Simulation summary

According to HSE06, Al6N5As (P31m) has a volume of 12 Å³ per atom.
At the r2SCAN level, hexagonal Hf₂Mn₂Al₃ (P6/mmm) (remark: not the ground state) shows a volume of 17 Å³ per atom.
At the PET-OMat-S (machine-learned potential) level, monoclinic In₃GaSeS₃ (Pm) ((001) plane strained biaxially by -2%) shows a volume of 26 Å³ per atom.
According to MS1, tetragonal TaZnGa₂ (P4/mmm) has a volume of 15 Å³ per atom.
According to HSE06, orthorhombic GaTaO₄ (gallium tantalate) (Cmmm) (uniaxially strained by +1% along [010]) has a volume of 11 Å³ per atom.
At the AM05 level, tetragonal BaMgGa (P4/nmm) shows a volume of 30 Å³ per atom.
According to MACE-MPA-0 (machine-learned potential), orthorhombic K₃RbCl₄ (Cmmm) has a volume of 34 Å³ per atom.
According to r2SCAN, monoclinic ScZr₂N₃ (C2/m) has a volume of 12 Å³ per atom.
According to r2SCAN, tetragonal BaNi₂P₂ (I4/mmm) has a volume of 18 Å³ per atom.
At the MACE-MPA-0 (machine-learned potential) level, Cd2VO4 (C2/m) shows a volume of 14 Å³ per atom.
At the r2SCAN level, tetragonal AgAlTe₂ (silver aluminum telluride) (P4₂/m) shows a volume of 36 Å³ per atom. In experiments on AgAlTe2 (I-42d), the volume is 29.31 Å³/atom (diffraction).
At the PET-OMat-S (machine-learned potential) level, NbCuCo4 (F-43m) shows a volume of 12 Å³ per atom.
According to SevenNet-0 (machine-learned potential), tetragonal Sc₄HfTaCo₆ (I4/mmm) has a volume of 15 Å³ per atom.
According to PBEsol, monoclinic NbWCN (Pm) has a volume of 11 Å³ per atom.
At the r2SCAN level, monoclinic Tl₃InP₂Bi₂ (C2) shows a volume of 33 Å³ per atom.
At the PBEsol level, monoclinic GeSi₃O₈ (P2/m) shows a volume of 8 Å³ per atom.
According to SOGGA, coloradoite (mercury telluride) has a volume of 34 Å³ per atom. In experiments on it, the volume is 33.70 Å³/atom (diffraction).
At the PBEsol level, AlAsO4 (Fd-3m) shows a volume of 11 Å³ per atom. In the lab, AlAsO4 (P3121) shows a volume of 13.63 Å³/atom (293 K, diffraction).
According to r²SCAN+rVV10, monoclinic CdSn₂I₄Br₂ (C2/m) has a volume of 37 Å³ per atom.
At the r²SCAN+D3(BJ)-ATM level, monoclinic ScY₂AlO₆ (C2/m) shows a volume of 11 Å³ per atom.
At the LDA+SOC level, Na2ThP2 (P-3m1) (+4.5% uniaxial strain along [0001]) shows a volume of 24 Å³ per atom.
According to r2SCAN, Mg2Hf2AsP3 (Pm) (at 1.5 GPa) has a volume of 19 Å³ per atom.
According to r²SCAN+rVV10, tetragonal LiSr₂AgO₄ (P4/mmm) (uniaxially strained by -3% along [001]) has a volume of 13 Å³ per atom.
According to LDA, Hf2Nb2CN2 (Imm2) has a volume of 12 Å³ per atom.
According to MACE-MPA-0 (machine-learned potential), Cu5Sn (F-43m) has a volume of 14 Å³ per atom.
At the PBEsol level, rhombohedral Sr₄Te₃ (R3̄m) (pressure: 0.5 GPa) shows a volume of 39 Å³ per atom.
At the PBEsol level, monoclinic Cs₆B₂S₅O (Pm) shows a volume of 46 Å³ per atom.
At the r2SCAN level, hexagonal KAu (potassium auride) (P6̄m2) shows a volume of 37 Å³ per atom.
According to HSE06, rhombohedral Co₂NiAl₂ (R3m) (remark: doubtful) has a volume of 12 Å³ per atom.
According to PET-OMat-S (machine-learned potential), alpha-lithium magnesium nitride (F4̄3m) has a volume of 10 Å³ per atom.
At the PET-OMat-S (machine-learned potential) level, NaGaO2 (I-42d) (-2% biaxial strain in the (100) plane) shows a volume of 13 Å³ per atom. In experiments on unstrained NaGaO2 (Pna21), the volume is 13.12 Å³/atom (diffraction).
According to PBEsol, orthorhombic YVO₄ (yttrium orthovanadate) (Cmcm) has a volume of 15 Å³ per atom. In experiments on YVO4 (I41/amd), the volume is 13.28 Å³/atom (diffraction).